Formula  Symmetry  Case  Theory  Remark  Result  observed
SnGe5  No. 12  -  DFT (PBEsol)  -  average DOS within approximately ±0.4 eV of the Fermi level 0.080 states/eV per atom  -
SnSiO4  Pmn21  (100) surface, 5.9 Å film  DFT (LDA)  -  calculated bandgap energy 1.3 eV  -
HfZrS2TeSe  -  2D form  hybrid DFT (HSE06)  -  calculated bandgap energy 0.7 eV  -
VNbO4  I41md  (110) surface, 7.0 Å film  DFT (PBEsol)  -  average DOS within approximately ±0.2 eV of the Fermi level 0.502 states/eV per atom; spin polarisation near the Fermi level 85.87 %; highest spin magnetic moment among all atomic sites 1.001 μB  -
SnBiSbSe4  -  substitutional Cd on the Bi site in a sheet, 1 in 4  PBE+D3(BJ)  doubtful  electron work function 5.6 eV  -
Ti2CSi  No. 31  (100) slab, 6.0 Å film  r2SCAN+rVV10  -  average DOS within approximately ±0.2 eV of the Fermi level 0.336 states/eV per atom  -
Ge3C  P3m1  neutral C vacancy, 36-atom cell  DFT (PBE)  -  average outward relaxation of the first-neighbor shell around the defect -0.244 angstrom; maximum change in position of a host atom 1.535 angstrom  -
GaAl4P4As  No. 160  (11-20) slab, 7.8 Å film  DFT (LDA)  -  IP 5.8 eV  -
NiB  No. 62  -  DFT (PBE)  doubtful: it includes the strain energy of another functional's geometry  E_form -0.3 eV per atom  NiB (Cmcm): formation enthalpy = -46 kJ/mol (quoted from thermochemical reference data)
NaAlSi  -  film, in (100) orientation,, about 8 Å thick, with Sn for the outermost Al  DFT (LDA)  -  avg. NN distance rNN 2.688 angstrom; distance between the outermost atomic planes 6.687 angstrom; distance from a substituted site to the nearest host atom in the film 2.632 angstrom  -
InGa4Al2Sb7  No. 8  -  DFT (PBEsol)  -  a 7.579 angstrom; cell length b 4.376 angstrom; c-axis lattice parameter 25.15 angstrom  -
Ni3In2Bi2  No. 12  (001) slab, 15.4 Å film  DFT (LDA)  -  average DOS within approximately ±0.2 eV of the Fermi level 0.503 states/eV per atom  -
LiAuAsCl  No. 59  (010) slab, 11.9 Å film  PBE+D3(BJ)  doubtful: it includes the strain energy of another functional's geometry  surface energy 0.7 J/m^2  -
Al2PAs  No. 156  (11-20) slab, 4.0 Å film  DFT (PBE)  -  calculated bandgap energy 2.1 eV  -
Cu3Pt  Pm-3m  -  vdW-DF  -  average DOS within approximately ±0.4 eV of the Fermi level 0.364 states/eV per atom  -
CsK3Cl4  R-3m  (11-20) surface, 4.6 Å film  DFT (PBE)  -  surface energy 0.2 J/m^2  -
anatase HfO2  -  (100) slab, 6.0 Å film  DFT (PBEsol)  -  IP 6.5 eV  -
w-BN  -  (10-10) slab, 13.3 Å film  DFT (PBEsol)  doubtful: it includes the strain energy of another functional's geometry  surface energy 2.3 J/m^2  -
rock-salt LaAs  -  (001) slab, 9.3 Å film  DFT (r2SCAN)  -  IP 3.8 eV  -
BaZnOS  No. 63  (100) slab, 7.8 Å film  SevenNet-l3i5 (machine-learned potential)  -  surface energy 0.5 J/m^2  -
Ni2AuAlSb2  No. 160  (11-20) slab, 6.2 Å film  DFT (PBEsol)  -  electron work function 4.7 eV  -
wurtzite InP  No. 186  (11-20) slab, 6.3 Å film  HSE06@PBE  -  CBM depth below vacuum 4.0 eV  InP (zinc blende, F-43m): electron affinity = 4.38 eV (300 K)
Ga4Al2Sb3As3  No. 8  (010) slab, 18.8 Å film  DFT (PBE)  -  IP 4.5 eV  -
CdCl2-type NiI2  -  2D form, 1 layer  DFT (LDA)  not the ground state  IP 5.3 eV  -
MnSb4  -  film, in (110) orientation,, about 8 Å thick  LDA (VWN)  -  average DOS within approximately ±0.2 eV of the Fermi level 0.595 states/eV per atom; spin polarisation near the Fermi level 4.32 %; highest spin magnetic moment among all atomic sites 3.317 μB  -
Mg5Zn2O7  No. 12  neutral O-site vacancy (next to 4 Mg and 2 Zn), 56-atom cell, from the pure elements  vdW-DF-cx  doubtful: it includes the strain energy of another functional's geometry  formation energy 6.1 eV  -
GeSi2  No. 12  (001) slab, 3.8 Å film, hydrogen-capped  HSE06@PBE  -  CBM depth below vacuum 2.7 eV  -
SiGe  No. 119  (100) slab, 5.9 Å film, hydrogen-capped  PW91  -  CBM depth below vacuum 3.2 eV  -
GeO2  -  film, in (0001) orientation,, about 10 Å thick  DFT (PBE)  -  calculated Eg^dir 3.412 eV  -
InGaO3  No. 148  (0001) slab, 4.7 Å film  PBE+D3(BJ)  -  IP 5.3 eV  -
Ni3PdPt2Si3  No. 38  -  DFT (PBE)  -  calculated bandgap energy 0.0 eV  -
Na4AgCl5  No. 71  substitutional I on the Cl site (site 2 of 3), 1 in 15  PW91  doubtful: it includes the strain energy of another functional's geometry  substitution energy 0.9 eV  -